Computed values

* monoclinic ordered GaAs0.8Sb0.2(0 1 0) surface (space group No. 8), 6.1 Å thick: HSE06@PBE CBM depth below vacuum 4.54 eV
* monoclinic RuAs4(0 1 0) surface (space group No. 14), 10.2 Å thick: DFT (PBE) CBM depth below vacuum 4.69 eV
* rhombohedral SnBeAs2(11-20) surface (space group No. 160), 4.0 Å thick: DFT (LDA) CBM depth below vacuum 4.66 eV
* rhombohedral GaInSSe (space group No. 160), two-dimensional structure, 4L: PBE+D3(BJ) (remark: doubtful) CBM depth below vacuum 5.73 eV
* trigonal TlKCl2(10-10) surface (space group No. 164), 7.5 Å thick: HSE06@PBE CBM depth below vacuum 2.15 eV
* chalcopyrite TlCuSe2(1 1 0) surface, 8.3 Å thick: DFT (LDA) CBM depth below vacuum 4.86 eV
* thortveitite-type cadmium pyrovanadate(1 1 0) surface, 16.6 Å thick: DFT (PBE) CBM depth below vacuum 4.63 eV
* monoclinic VTaO5(0 1 0) surface (space group No. 11), 7.4 Å thick: hybrid DFT (HSE06) CBM depth below vacuum 4.59 eV
* Cu2Te4BrCl, two-dimensional structure: DFT (PBE) CBM depth below vacuum 4.27 eV
* monoclinic CuAuCs2O2(0 1 0) surface (space group No. 12), 8.7 Å thick: PBEsol+U CBM depth below vacuum 1.21 eV
* monoclinic ordered Hf0.75Zr0.25Se2 (space group No. 12), two-dimensional structure, 2L: r²SCAN+rVV10 CBM depth below vacuum 5.08 eV
* rhombohedral AlGaHgO4(11-20) surface (space group No. 160), 7.8 Å thick: DFT (PBEsol) CBM depth below vacuum 5.46 eV
* BiRb3, thin film exposing the (0001) face, ~12 Å thick, outermost Rb replaced by K: WC CBM depth below vacuum 2.23 eV
* monoclinic indium tantalate(0 1 0) surface, 17.4 Å thick: DFT (PBEsol) CBM depth below vacuum 3.90 eV
* In2NP (space group R3m), (11-20) surface, 3.8 Å film: DFT (LDA) CBM depth below vacuum 3.94 eV
* monoclinic YNbO4 (yttrium niobate) (space group No. 4), (1 0 0) surface plane, 15.6 Å thick: DFT (PBE) CBM depth below vacuum 3.99 eV
* zinc-blende ZnS (space group F-43m), (110) surface, 5.7 Å film: PBE0@PBE CBM depth below vacuum 3.05 eV [experimental value: electron affinity = 3.8 eV ((110) face, photoemission ionisation energy minus band gap)]
* GeP (germanium phosphide), two-dimensional structure: DFT (PBE) CBM depth below vacuum 4.05 eV
* trigonal MoSeTe (space group No. 164), two-dimensional structure, 3L: DFT (PBE) (remark: doubtful) CBM depth below vacuum 4.41 eV
* M'-type yttrium tantalate(0 1 0) surface, 10.8 Å thick: DFT (PBE) CBM depth below vacuum 3.35 eV
* orthorhombic ordered Ga0.6Al0.4As(1 0 0) surface (space group No. 44), 6.1 Å thick: PBE0@PBE CBM depth below vacuum 4.34 eV
* orthorhombic CdSbS2Cl(0 0 1) surface (space group No. 62), 12.8 Å thick: DFT (LDA) CBM depth below vacuum 4.74 eV
* β-silicon nitride(0001) surface, 5.9 Å thick: DFT (r2SCAN) CBM depth below vacuum 3.70 eV [experimental value: Si3N4 (amorphous): electron affinity = 2 eV]
* tetragonal ZrO2 (zirconium dioxide) (space group No. 137), (1 0 0) surface plane, 5.4 Å thick: DFT (LDA) CBM depth below vacuum 2.73 eV [experimental value: ZrO2 (phase not stated): electron affinity = 2.4 eV]
* orthorhombic Ba5P4(0 0 1) surface (space group No. 62), 8.4 Å thick: DFT (PBE) CBM depth below vacuum 1.35 eV
* BeZnSe2 (space group I-42d), (110) surface, 9.7 Å film: HSE06@PBE CBM depth below vacuum 3.11 eV
* cubic SrF2 (space group Fm-3m), (111) surface, 13.3 Å film: DFT (PBEsol) CBM depth below vacuum 1.25 eV
* rhombohedral ordered Ga0.8Al0.2P(11-20) surface (space group No. 160), 5.7 Å thick: DFT (LDA) CBM depth below vacuum 5.34 eV
* rhombohedral ZnCdAsI(11-20) surface (space group No. 160), 6.6 Å thick: DFT (PBEsol) CBM depth below vacuum 3.75 eV
* Ga3Al2Sb5 (space group I-4m2), (100) surface, 8.8 Å film: DFT (PBE) CBM depth below vacuum 4.08 eV
* monoclinic SrSO3 (strontium sulfite) (space group No. 11), (0 1 0) surface plane, 7.9 Å thick: vdW-DF2 CBM depth below vacuum 2.38 eV
* ordered W0.5Mo0.5S2, neutral S on the Mo site (S_Mo) in a sheet, 36 atoms/cell: DFT (PBE) CBM depth below vacuum 4.99 eV